Calculated properties

Within DFT (r2SCAN), Ti₃CoS₆ [#163] is found to have a principal EFG component Vzz at the Co site of 2.06 ×10²¹ V/m², a η of the EFG at Co of 0.15, a magnitude of the Co quadrupole coupling constant of 20.9 MHz, a frequency of the uppermost Co NQR line of 4.48 MHz, a principal EFG component Vzz at the S site of 2.89 ×10²¹ V/m² and a η of the EFG at S of 0.22.
Within DFT (r2SCAN), NaYO2 [C2/c] is found to have a mean atoms-in-molecules (AIM) basin volume for Na of 8.2 Å³, a mean atoms-in-molecules (AIM) basin volume for Y of 12.5 Å³ and a mean atoms-in-molecules (AIM) basin volume for O of 16.8 Å³.
NaPtO3 [R-3] was studied in hybrid DFT (HSE06), where its maximum absolute site-projected moment within Pt spheres equals 0.32 Bohr magnetons and its maximum absolute site-projected moment within O spheres equals 0.18 Bohr magnetons.
AuCu3-type Tl₃Yb was studied in DFT (r2SCAN), where its average Bader charge of Yb equals 1.34 e and its average Bader charge of Tl equals -0.45 e.
Pa₂Sr₂O₅Se₂ [#139] was studied in hybrid DFT (HSE06), where its calculated energy gap equals 3.07 eV.
ZrNbGa [P4/nmm] was studied in DFT (r2SCAN) (remark: elastically unstable), where its C11 equals 156 GPa, its C12 equals 163 GPa, its C13 equals 79.1 GPa, its C33 equals 282 GPa, its C44 equals 74.3 GPa and its C66 equals 110 GPa.
HfGa₂Br₆ [#162] was studied in r²SCAN+rVV10 shifted to the HSE06 gap, where its ordinary index no at 589 nm (E ⊥ c) equals 2.45 and its refractive index for 589 nm light polarised parallel to the c-axis equals 2.10.
Cr [Pm-3n] was studied in DFT (r2SCAN), where its V/N equals 11.5 Å3/atom. In the lab, Cr (Im-3m) shows a volume of 11.99 Å³/atom (diffraction).
Hg₃Cs₂Cl₈ [#12] was studied in r²SCAN+rVV10, where its electron effective mass m* equals 0.74 m₀.
TiLa₂N₃H [#71] was studied in DFT (r2SCAN), where its c-axis hole effective mass equals 0.49 m₀, its hole effective mass along the b axis equals 0.53 m₀ and its hole effective mass along the a axis equals 1.4 m₀.
Zr₂Se₃ [#163] was studied in DFT (r2SCAN), where its C11 equals 119 GPa, its C12 equals 32.9 GPa, its C13 equals 49.1 GPa, its C33 equals 115 GPa, its C44 equals 53.8 GPa and its C15 equals 3.5 GPa.
Within r²SCAN+rVV10, CuC₄N₁₀H₁₀Cl₂ [#2] is found to have an average copper spin moment with its induced spin polarisation included of 1 Bohr magnetons.
Within DFT (r2SCAN), FeTiScSi₂ [#12] (remark: metallic, and in good metals electrons carry most of the heat) is found to have a K/G of 1.34, a longitudinal sound velocity of 7.38 km/s, a transverse wave speed cT of 4.51 km/s, an average speed of sound of 4.98 km/s, a Debye temperature of 600 K and a glass limit of κ_lat of 1.5 W/m-K.
Within r²SCAN+U shifted to the HSE06 gap, SnCrLaO₆ [#163] is found to have a calculated onset energy in excess of the band gap Eg of 0.03 eV, a direct-transition absorption onset at α = 10 × 10⁴ cm⁻¹ of 2.13 eV, a 589 nm absorption coefficient due to k-conserving transitions of 4.0 per μm and an ideal solar conversion efficiency of a 0.5 micron thick PV cell without phonon-assisted absorption of 20.3 %.
Hf₃SiO₈ [#215] was studied in hybrid DFT (HSE06), where its calculated energy gap equals 6.03 eV.
Pt₆Pd₅Fe [#65] was studied in DFT (r2SCAN), where its V/N equals 14.9 Å3/atom.
Within DFT (r2SCAN), ZnF₃ [#221] is found to have a σ_abs/V for a small spherical nanoparticle in water at λ = 400–700 nm of 73 μm²/μm³ and a σ_abs/V for a small spherical nanoparticle in water at λ = 700–1350 nm of 22 μm²/μm³.
In₆Ba₂Ge₃ [#189] was studied in DFT (r2SCAN), where its real dielectric function ε1(633 nm) equals -6.2 and its dielectric loss factor ε″ at 633 nm wavelength equals 28.
Within r²SCAN+rVV10, (C4H10N2)(C6H6O2) [P-1] is found to have a C24 of -0.2 GPa, a C25 of -3.8 GPa, a C26 of -5.1 GPa, a C34 of 2.6 GPa, a C35 of -1.3 GPa and a C36 of -4.7 GPa.
Within r²SCAN+rVV10, CsCuZrTe2S [Cmcm] is found to have an average Bader charge of Cs of 0.77 e, an average Bader charge of Cu of 0.32 e, an average Bader charge of Zr of 1.91 e, an average Bader charge of Te of -0.93 e and an average Bader charge of S of -1.15 e.
Cd₂Na₃SbS₆ [#12] was studied in DFT (r2SCAN), where its normalized first moment of the occupied S 3p projected density of states about the VBM equals -1.90 eV.
Within DFT (r2SCAN), Ir₄La₈Sr [#12] is found to have a DOS at EF of 0.81 per eV per atom.
Within r²SCAN+rVV10, ZnY₂Te [#166] is found to have a width of the hyperbolic region of 0.00 eV and a mean imaginary part of the interband dielectric function from 800 to 2500 nm of 17.
Within r²SCAN+rVV10, Tl2TiI2Cl4 [I4/mmm] is found to have a minimum titanium–chlorine bond distance d_min of 2.32 Å, a minimum titanium–iodine bond distance d_min of 2.79 Å and a minimum thallium–iodine bond distance d_min of 3.53 Å.